DFT results

| crystal | symmetry | method | result | lab value |
|---|---|---|---|---|
| B₂TeO₆ | P3̄, trigonal | r2SCAN+rVV10 | theoretical minimum direct energy gap 4.15 eV | - |
| AlNH₂ | P3m1, trigonal | HSE | theoretical minimum direct energy gap 6.37 eV | - |
| hexagonal GeSb2Te4 | R-3m | HSE | theoretical minimum direct energy gap 0.66 eV | - |
| K₂Na₂SrP₂ | R3̄m, rhombohedral | HSE | theoretical minimum direct energy gap 1.60 eV | - |
| NaLi₅Sb₂ | R3m, rhombohedral | HSE | theoretical minimum direct energy gap 1.71 eV | - |
| BiTaO4 | P2/c | HSE | theoretical minimum direct energy gap 3.97 eV; theoretical band gap in the presence of spin-orbit coupling 3.20 eV; D_calc 9.44 g cm⁻³; formation energy ΔEcp relative to the most competing phases 35 meV per atom | BiTaO4 (P-1): band gap = 2.77 eV (powder, UV-visible diffuse reflectance); BiTaO4 (phase not stated): band gap = 2.6 eV, density = 9.149 g/cm³ (from XRD lattice parameters) |
| TlVO₂(SeO₃) | Pna2₁, orthorhombic | HSE | theoretical minimum direct energy gap 3.54 eV | - |
| Tl₂HgGeSe₄ | I4̄2m, tetragonal | HSE | theoretical minimum direct energy gap 1.17 eV | - |